Calculated properties

crystal; symmetry; system; functional; remark; result; experiment
Li₂CdSiS₂Se₂; C2, No. 5; -; PBEsol; -; "wavenumber of the lowest-lying optical phonon at the Brillouin zone centre (negative if imaginary) 62.75 1/cm; average high-frequency dielectric constant 5.430; isotropically averaged refractive index n(λ → ∞) 2.330"; -
alpha-Fe₂O₃; R3̄c, No. 167; pressure: 10 GPa; r²SCAN+rVV10; doubtful: the run may have ended in a false, metastable or unconverged electronic or spin state; "electronic density of states near the Fermi level (within about 0.2 eV) 0.925 states/eV per atom; spin polarisation near the Fermi level -33.58 %; highest spin magnetic moment among all atomic sites 3.023 Bohr magnetons"; Fe2O3 (hematite, R-3c) at ambient pressure: ordered moment = 4.9 μB (for Fe, bulk)
Ca4PtAg; C2/c; +0.8% biaxial strain in the (001) plane; r2SCAN; -; theoretical VBM–CBM gap 0.00 eV; -
SrZnF₄; Cmcm, No. 63; -; HSE06; -; "mass density 4.331 g/cm^3; mean nearest-neighbor separation 2.100 Å; lattice parameter a 4.114 Å; length of lattice vector b 15.30 Å; c 5.580 Å; mean distance between the zinc site and the 6 closest atoms 2.032 Å"; -
MnPt₄Cu₃; Pmmm, No. 47; -; LDA; -; "electronic density of states near the Fermi level (within about 0.2 eV) 0.699 states/eV per atom; spin polarisation near the Fermi level 34.16 %; highest spin magnetic moment among all atomic sites 3.420 Bohr magnetons"; -
MgCdTe2; P-4m2; -; LDA; -; "elastic stiffness c13 36.59 GPa; elastic stiffness c33 52.43 GPa; elastic stiffness c44 18.29 GPa; Poisson's ratio from the Hill-averaged bulk and shear moduli 0.357; polycrystalline longitudinal elastic wave velocity v_l 3.503 km/s; shear sound speed (polycrystalline) 1.653 km/s"; -
Pt₃TiTeSe₇; Cm, No. 8; +0.8% biaxial strain parallel to (001); BEEF-vdW; doubtful: it relaxed to a cell whose proportions differ from the given one's by over 8%; "electronic density of states near the Fermi level (within about 0.4 eV) 0.172 states/eV per atom; ΔE vs. the undeformed cell 0.404 meV atom⁻¹; mean biaxial stress (tension positive) 0.383 GPa"; -
FeGe₂; C2/m, No. 12; -; PBEsol; -; "electronic density of states near the Fermi level (within about 0.2 eV) 0.419 states/eV per atom; spin polarisation near the Fermi level 26.50 %; G_Hill 83.22 GPa; VRH Young's modulus 209.3 GPa; highest spin magnetic moment among all atomic sites 0.437 Bohr magnetons; Poisson's ratio from the Hill-averaged bulk and shear moduli 0.258"; FeGe2 (tetragonal Al2Cu type, I4/mcm): ordered moment = 1.2 μB (for Fe)